GaInF4 [No. 15]; PBEsol; transverse speed of sound in a polycrystal 2.033 km/s; elastic Debye temperature 277.7 K
CdMgPtSb [No. 216]; N12; volume 19.3 Å³/atom
InGa2B2As5 [No. 160]; PET-MAD-S 1.6 (machine-learned potential); lowest optical phonon at the zone centre (negative if imaginary) 45.18 cm⁻¹
V2AgGa [P4/mmm]; WC (remark: doubtful: it includes the strain energy of another functional's geometry); formation energy 0.05 eV/atom
Ca2AsPS6 [No. 146], biaxial ε_∥ = +0.5%, (0001) plane; HSE12; calculated band gap 3.76 eV
sodalite-type Mg4P6N12S; r2SCAN; volume 12.4 Å³/atom [lab value: volume 12.37 Å³/atom (diffraction)]
Ta2IrCo3 [R-3m]; HISS; calculated band gap 0.00 eV
Sr5CdO6 [C2/m]; r2SCAN; density 5.449 g/cm³; mean distance to the nearest neighbour 2.514 Å; lattice constant a 6.229 Å; lattice constant b 10.79 Å; lattice constant c 6.217 Å; β of the conventional cell 109.5 °
SrCa3Ni4C4 [No. 121]; PET-OMat-S (machine-learned potential); shear modulus (Hill average) 23.56 GPa; Young's modulus (Hill average) 65.09 GPa; highest zone-centre vibration of the computed cell 804.6 cm⁻¹; energy of mixing from CaNiC and SrNiC in the P42/mmc structure 6.444 meV/atom; Poisson's ratio (Hill average) 0.382
InAl4GaN6 [No. 8]; HSE12s; calculated band gap 4.26 eV
In2Ga2S5Se [No. 5]; r2SCAN; formation energy -0.65 eV/atom
SrSnV2O8 [No. 164], biaxial ε_∥ = -1.5%, (11-20) plane; PBEsol; lowest optical phonon at the zone centre (negative if imaginary) -59.65 cm⁻¹; mean electronic relative permittivity 3.716; long-wavelength refractive index (mean over directions) 1.928
CrP [No. 109], constrained to the VP lattice; r2SCAN (remark: doubtful; without LO-TO splitting); highest zone-center phonon 379 cm-1
CaCd2GeSi [I4mm]; MACE-MPA-0 (machine-learned potential); shear modulus (Hill average) 9.22 GPa; Young's modulus (Hill average) 26.07 GPa; elastic constant C11 82.26 GPa; elastic constant C12 28.03 GPa; elastic constant C13 35.83 GPa; elastic constant C33 90.42 GPa
Ni3Pd [No. 139]; SCAN; magnetic moment 0.69 μB/atom [lab value: Ni0.75Pd0.25 (alloy, Fm-3m): saturation moment per atom 0.59 μB]
Ti2TaLi [No. 123]; PBEsol; formation energy 0.24 eV/atom
YTi2N3 [P-3m1]; r2SCAN; lowest optical phonon at the zone centre (negative if imaginary) 161.0 cm⁻¹
SrSn5Te6 [No. 12]; PET-OMat-S (machine-learned potential); shear modulus (Hill average) 18.82 GPa; Young's modulus (Hill average) 48.14 GPa; Poisson's ratio (Hill average) 0.279; longitudinal speed of sound in a polycrystal 3.231 km/s; transverse speed of sound in a polycrystal 1.789 km/s; elastic Debye temperature 183.1 K
K2CdSnS4 [I-42m]; SCAN0; calculated smallest direct gap 4.244 eV
SrMg2Ti2O7 [No. 44], at 8 GPa; r2SCAN; lattice constant a 3.922 Å; lattice constant b 16.27 Å; lattice constant c 3.964 Å; density 4.515 g/cm³; mean distance to the nearest neighbour 1.977 Å; shortest distance from Mg to its first shell of neighbours 1.977 Å
hexagonal close-packed Lu; BLYP; volume 29.9 Å³/atom [lab value: volume 29.50 Å³/atom (diffraction)]
YClIBr [No. 5]; LDA; formation energy -2.18 eV/atom
Mg2Sn2P3As [No. 5], (001) plane strained biaxially by +2.25%, remaining dimensions unchanged; PBEsol+D3(BJ); energy relative to the unstrained cell 10.58 meV/atom; mean in-plane stress, positive in tension 2.914 GPa
SnPbSi [No. 164]; r2SCAN (remark: without LO-TO splitting); highest zone-center phonon 318 cm-1
Si2CGe [P-4m2], at 10 GPa; r2SCAN; resistivity times mean free path, ρλ (in the basal plane) 30.99 10⁻¹⁶ Ω m²; resistivity times mean free path, ρλ (along c) 58.02 10⁻¹⁶ Ω m²
Y3Sc2InN6 [No. 12], +3.6% [010] uniaxial strain; PBEsol (remark: without LO-TO splitting); highest zone-center phonon 604 cm-1
CaAlLaGa [F-43m]; PBEsol (remark: without LO-TO splitting); highest zone-center phonon 215 cm-1
TiTaW2Mo4 [No. 166]; PET-MAD-S 1.6 (machine-learned potential); volume 16.1 Å³/atom
Mg2KGaS4 [No. 121]; r2SCAN; lowest optical phonon at the zone centre (negative if imaginary) 99.63 cm⁻¹; mean electronic relative permittivity 4.149; long-wavelength refractive index (mean over directions) 2.037; birefringence (extraordinary less ordinary index) -0.037
Ag2Ga2SSe3 [C2], +0.8% biaxial strain in the (001) plane; HSE06; calculated smallest direct gap 1.561 eV; energy relative to the unstrained cell 0.758 meV/atom; mean in-plane stress, positive in tension 0.631 GPa
LiRuBr6 [No. 148]; r2SCAN (remark: not the ground state); largest spin moment on one atom 1.806 μB
MnNi7 [No. 225], biaxial ε_∥ = -2.25%, (001) plane; PBEsol; density of states within about 0.2 eV of the Fermi level 1.265 states/eV per atom; spin polarisation near the Fermi level -51.68 %; largest spin moment on one atom 3.088 μB; energy relative to the unstrained cell 10.65 meV/atom; mean in-plane stress, positive in tension -7.363 GPa